Computed values

At the rev-vdW-DF2 level, FeInPI (P4mm, #99) shows a net moment of 0.37 μB/atom. According to PBEsol, CuAsF4 (Cmmm) (at 8 GPa) has a net moment of 0.02 μB/atom. According to PBE, Cd$_{2}$Pt$_{2}$FeCr (R3m, #160) (remark: not the ground state) has a net moment of 1.24 μB/atom. According to PBE, Ta7Fe6B2C6 (P6/m) has a net moment of 0.20 μB/atom. At the PBE+U level, FeMn$_{5}$O$_{8}$ (Cm, #8) shows a net moment of 0.07 μB/atom. Measurements on Ni (Fm-3m) find a saturation moment per atom of 0.61 μB (fcc, 0 K). According to LDA, fcc nickel has a net moment of 0.59 μB/atom. In the lab, GdN (Fm-3m) at ambient pressure shows a saturation moment per atom of 3.3 μB (0 K). At the WC level, gadolinium nitride (Fm$\bar{3}$m, #225) (at p = 4 GPa) shows a net moment of 3.50 μB/atom. According to LDA, VMoS$_{3}$Te (P3m1, #156) (biaxial ε$_{∥}$ = -1.2%, (0001) plane) has a net moment of 0.00 μB/atom. At the MS2 level, Au$_{3}$Co$_{3}$Ru$_{2}$ (P4mm, #99) (+2% strain applied along the [100] axis) (remark: doubtful: the cells may be in different spin or electronic states, so their differences needn't come from the stated change) shows a net moment of 1.07 μB/atom. According to PBEsol, a 2D sheet of VHfSe$_{2}$Te$_{2}$ has a net moment of 0.23 μB/atom. According to PBEsol, CuNi (P$\bar{6}$m2, #187) (remark: doubtful) has a net moment of 0.06 μB/atom. At the PBE level, Co3Mn2S2 (R-3m) (-1.5% biaxial strain in the (0001) plane) shows a net moment of 1.03 μB/atom. Experimentally, Fe0.75Pt0.25 (alloy, Fm-3m) has a saturation moment per atom of 2.02 μB (experiment). According to PBE, L12 Fe3Pt (Pm-3m) has a net moment of 2.00 μB/atom. At the PBEsol+U level, CoBaSO (Cmcm, #63) shows a net moment of 0.75 μB/atom. At the PBE level, Mn2STe (Pm) (+1.5% uniaxial strain along [100]) shows a net moment of 0.00 μB/atom. At the PBE level, IrFe$_{2}$OsTa$_{4}$ (R$\bar{3}$m, #166) shows a net moment of 0.44 μB/atom. At the PBE level, FeLiAs$_{2}$O$_{7}$ (C2, #5) (with the lattice vectors of LiAlAs$_{2}$O$_{7}$) shows a net moment of 0.45 μB/atom. According to RPBE, a sheet of CrGeTe3 has a net moment of 0.60 μB/atom. According to r2SCAN, AlMn$_{2}$W (Fm$\bar{3}$m, #225) has a net moment of 1.30 μB/atom. At the AM05 level, Al$_{2}$PtTi (Fm$\bar{3}$m, #225) (-0.5% strain applied along the [110] axis) shows a net moment of 0.50 μB/atom. At the r2SCAN level, Li2NiFeF7 (Imma) shows a net moment of 0.27 μB/atom. At the PBE level, K3CrF7 (P4/mbm) (-1.5% uniaxial strain along [100]) shows a net moment of 0.18 μB/atom. At the PBEsol level, Mn3TeO6 (R-3) (+0.5% uniaxial strain along [11-20]) shows a net moment of 1.50 μB/atom. At the PW91 level, CuAu-I-type PdMn shows a net moment of 0.00 μB/atom. According to r2SCAN, CoFePt (I4mm, #107) has a net moment of 1.77 μB/atom. According to PBEsol, IrCo3 (P-6m2) has a net moment of 1.33 μB/atom. According to PBE, HfZrCrN3 (I4mm) has a net moment of 0.43 μB/atom. According to LDA (VWN), Ca2CrReO6 (Fm-3m) (on the lattice of Sr2CrReO6) (remark: doubtful) has a net moment of 0.10 μB/atom. According to r2SCAN, Ni4OF6 (P63mc) has a net moment of 0.00 μB/atom. At the PBE+U level, Na3NiP2O8 (C2/c) shows a net moment of 0.07 μB/atom. According to PBE, GeFe2O4 (Fd-3m) (at 6 GPa) has a net moment of 1.14 μB/atom. According to PBEsol, Cr$_{2}$GaCuSe$_{6}$ (R3, #146) has a net moment of 0.44 μB/atom.